Simulation summary

Sc3NiZn2 in C2/m, Pd substitutional on Ni (Pd_Ni), on 1 of 4 sublattice sites
functional: r2SCAN+rVV10
substitution energy: -0.91 eV

VRu2Zn in Fm-3m
functional: hybrid DFT (HSE06)
calculated Eg: 0.00 eV

Ti3Pd5 in P4/mmm, W substitutional on Pd (W_Pd) (next to 5 Pd and 5 Ti), on 1 of 20 sublattice sites
functional: DFT (r2SCAN)
electronic density of states near the Fermi level (within about 0.4 eV): 0.796 states/eV per atom

TaNb9 in P4/mmm, (101) surface, 9.6 Å film
functional: hybrid DFT (HSE06)
electronic density of states near the Fermi level (within about 0.2 eV): 0.845 states/eV per atom

CrMoCN in P3m1, (11-20) surface, 7.0 Å film
functional: DFT (PBEsol)
work function Φ: 4.23 eV

Fe4Co3 in R-3m, (0001) slab, 17.0 Å thin film
functional: DFT (r2SCAN)
total magnetic moment per atom: 2.43 μ_B/atom

KPb2C2O6F in P63/mmc, nanosheet, 2-layer stack
functional: r2SCAN+rVV10
IP: 5.50 eV

LiCl, (110) film, about 12 Å thick, with Na for the outermost Li
functional: MS-PBEl
IP: 5.19 eV

C15 ZrFe2, neutral Zr vacancy (V_Zr), supercell size: 24 atoms
functional: DFT (r2SCAN)
avg. 1NN radial relaxation around the defect (+ outward, − inward): -0.048 Å
maximum displacement of a host atom from its unrelaxed position: 0.287 Å

dilithium peroxide (LiO) in C2/m
functional: DFT (PBEsol)
incompressibility: 71 GPa
experimental value: LiO (P63/mmc): bulk modulus = 94.77 GPa (powder, synchrotron XRD in a diamond anvil cell to 57 GPa)

TaSn2 in P6222, (11-20) slab, 11.6 Å thin film
functional: OFR2
electronic density of states near the Fermi level (within about 0.2 eV): 0.586 states/eV per atom

trirutile zinc tantalate, Ge substitutional on O (Ge_O) (site 1 of 2), on 1 of 24 sublattice sites
functional: r2SCAN+D3(BJ)
substitution energy: 8.72 eV